| Compound | Space group | System | measured | Functional | Remark | Result |
|---|---|---|---|---|---|---|
| W-Nb compound WNb | Pm-3m | - | - | revPBE | - | E_f -0.04 eV/atom |
| lanthanum yttrium oxide (LaYO3) | P3m1 | under 6 GPa | - | DFT (r2SCAN) | doubtful | orientationally averaged effective hole mass (harmonic average) 1.202 m_e |
| zinc-blende InP | F-43m | under 3 GPa | InP (cubic (-43m), F-43m) at ambient pressure: band gap = 1.35 eV | B3LYP | - | calculated VBM–CBM gap 2.01 eV |
| cubic BAs | F-43m | - | band gap = 1.81 eV (cubic) | GW (G0W0@PBEsol) | - | calculated VBM–CBM gap 1.76 eV |
| magnesium oxide (MgO) | Fm-3m | - | bulk modulus = 160 GPa (NaCl-type cubic, powder, 300 K, synchrotron XRD in diamond-anvil cell) | DFT-PBEsol | - | bulk elastic modulus 158 GPa |
| β-LiAl | - | under 20 GPa | - | DFT-PBEsol | - | electronic mean free path ℓ at room temperature 16.31 nm |
| 3C-SiC | - | -1.6% uniaxial strain parallel to [110] | unstrained SiC (F-43m): volume = 10.35 Å³/atom (diffraction) | optB88-vdW | - | volume 10.4 Å³ per atom |
| cubic AlAs | - | +0.8% uniaxial strain parallel to [001] | - | PET-OMAD-S (machine-learned potential) | - | energy difference ΔE with respect to the unstrained lattice 0.318 meV per atom; uniaxial stress (tension positive) 0.546 GPa |